When Sr2SnPbO6 (P4/mmm) is calculated with GGA-PBE, the ΔHf is -1.87 eV/atom.
We ran GGA-PBEsol on SnWO5 (I4mm) (remark: doubtful) and found that its harmonic mean of the directional hole effective masses is 1.557 m₀.
We ran GGA-PBEsol on Ti4IrCu3 (P4/mmm) and found that its unit-cell parameter a is 6.182 Å, its cell length c is 2.958 Å, its crystallographic density Dx is 8.438 g/cm³ and its average nearest-neighbor distance is 2.635 Å.
We ran LDA on Lu2Bi2AsCl (P3m1) and found that its N(E) within ~0.4 eV of EF is 0.627 states/eV per atom.
When KBiSn2O6 (Amm2) is calculated with HSE06@PBE, the theoretical Eg is 2.56 eV.
We ran SevenNet-l3i5 (machine-learned potential) on C49 HfSi2 (Cmcm) and found that its average volume per atom is 16.4 Å3/atom. Experiment gives it a volume of 16.23 Å³/atom (diffraction).
When Cu2TeSe (P3m1) is calculated with r²SCAN, the N(E) within ~0.4 eV of EF is 0.341 states/eV per atom.
We ran GGA-PBE on a two-dimensional crystal of InI3 (remark: doubtful) and found that its electron effective mass m* is 1.61 m₀.
We ran GGA-PBEsol on RhNi3Al4 (P4/mmm) and found that its N(E) within ~0.2 eV of EF is 0.336 states/eV per atom.
When AgNiSn (I4/mmm) is calculated with PET-OMat-S (machine-learned potential) (remark: without LO-TO splitting), the ω_max(Γ) is 205 cm⁻¹.
We ran MACE-MPA-0 (machine-learned potential) on GaAlO3 (R32) (R32 ordered phase, 88% dissimilar pairs) and found that its average volume per atom is 9.3 Å3/atom.
When HfZrWC (P-6m2) is calculated with GGA-PBEsol, the theoretical Eg is 0.00 eV.